Computed values

PbSnCTe in R3m | rVV10 | density: 6.284 g/cm³ | mean distance to the nearest neighbour: 2.419 Å | lattice constant a: 4.089 Å | mean distance from the Sn site to its first shell of neighbours: 2.112 Å
Hf3ZrS7Se in Cm, -1.2% uniaxial strain along [010] | PBE+D3(BJ) | volume: 21.8 Å³/atom
Mn5Si3 in P63/mcm | DFT-LDA | density of states within about 0.4 eV of the Fermi level: 1.112 states/eV per atom
KInHf2Se6 in Amm2 | DFT (PBEsol) | longest distance from In to its first shell of neighbours: 2.836 Å
Ga2CO in P-6m2 | SevenNet-l3i5 (machine-learned potential) | volume: 11.9 Å³/atom
tetradymite-type Bi2SeTe2 | rev-vdW-DF2 | density: 7.627 g/cm³ | mean distance to the nearest neighbour: 3.076 Å | lattice constant a: 4.329 Å | lattice constant c: 30.27 Å | mean distance from the Bi site to its 6 nearest neighbours: 3.088 Å; vs expt.: density = 8.08 g/cm³ (kawazulite, calculated from X-ray cell), a = 4.307, c = 30.051 Å (tetradymite-type, ordered Te/Se layers, 300 K, hexagonal setting, powder XRD)
face-centered cubic magnesium | DFT (PBEsol) | calculated band gap: 0.00 eV; vs expt.: Mg (hex, P63/mmc): band gap = 0 eV (a metal, no gap)
Na6SnWO8 in P2, +2.4% (001) biaxial strain, out-of-plane dimension fixed | optB88-vdW | calculated smallest direct gap: 2.425 eV
BaZrTe3 in P63/mmc | revPBE | density of states within about 0.2 eV of the Fermi level: 0.390 states/eV per atom
Sn (tin) in Cmcm | r2SCAN meta-GGA | calculated smallest direct gap: 0.270 eV; vs expt.: Sn (α (gray tin), Fd-3m): band gap = 0.0 eV (zero-gap)
HfSn3O8 in Amm2 | PBE0@PBE | calculated band gap: 3.84 eV
Hf6CO in P312 | r2SCAN meta-GGA | density of states within about 0.2 eV of the Fermi level: 0.315 states/eV per atom
trigonal Te in P3221, +3.6% uniaxial strain along [0001], other dimensions held | r2SCAN+rVV10 | lowest optical phonon at the zone centre (negative if imaginary): 80.23 cm⁻¹
ordered NbAs0.5P0.5 in Cm, -0.8% uniaxial deformation along [100] | PET-OMAD-S (machine-learned potential) | volume: 16.3 Å³/atom
ordered Hf0.5Ti0.5Te3, two-dimensional structure | rSCAN | density of states within about 0.2 eV of the Fermi level: 0.321 states/eV per atom
Sc3Ga2AlN6 in Cm | DFT (PBE) | mean electron mass: 0.32 m_e
InBAsSb in Pmm2 | DFT (PBE) | lowest optical phonon at the zone centre (negative if imaginary): 41.43 cm⁻¹
VTaC2 in I41/amd, +2% uniaxial strain along [100] | PET-OMat-S (machine-learned potential) | volume: 10.4 Å³/atom
TiMo6Al in Pm-3, +1.5% uniaxial strain along [111] | EAM (force field) | volume: 16.5 Å³/atom
Li4TaBiNb2O12 in R3, +3% uniaxial deformation along [0001] | DFT (PBEsol) | calculated smallest direct gap: 1.962 eV
In4AlP5 in R3m | DFT-LDA | hole mass (harmonic mean over directions): 0.181 m_e
Au2InAs in Pmn21 | TPSS (remark: doubtful: it includes the strain energy of another functional's geometry) | energy of formation: 0.04 eV/atom
HfSiC2 in P3m1 | DFT (PBE) | bulk modulus: 164 GPa
ordered ZnSe0.4Te0.6 in Cm | DFT (PBE) | mean distance from the Zn site to its 4 nearest neighbours: 2.602 Å
RuCo2NiSi8 in Pmmm, +1.5% equibiaxial strain in (001) | DFT (PBEsol) | density of states within about 0.4 eV of the Fermi level: 0.358 states/eV per atom | mean in-plane stress, positive in tension: 3.230 GPa
RuNi3Sn4 in R3 | DFT-LDA | density of states within about 0.2 eV of the Fermi level: 0.452 states/eV per atom
RuIr4Co3 in P2 | PET-OMat-S (machine-learned potential) | lowest optical phonon at the zone centre (negative if imaginary): 83.17 cm⁻¹
MoS2 (molybdenum disulfide), two-dimensional structure, ε_biax = +2.4% in plane | DFT-LDA | ionization energy: 5.85 eV
Nb3AsP2 in C2, -1.6% equibiaxial strain in (001) | r2SCAN meta-GGA | volume: 16.1 Å³/atom
ordered In0.5Ga0.5ClBr in C2/m, +1% equibiaxial strain in (100) | rev-vdW-DF2 | volume: 27.3 Å³/atom
Ba2Ti2Se3Te3 in P-6m2, at 2 GPa | DFT (PBE) | volume: 28.2 Å³/atom
SiZrO4 in Cmmm, pressure: 3 GPa | DFT (PBEsol) | density: 4.988 g/cm³ | mean distance to the nearest neighbour: 1.849 Å | shortest distance from Zr to another atom: 2.038 Å; vs expt.: SiZrO4 (phase not stated) at ambient pressure: density = 4.7 g/cm³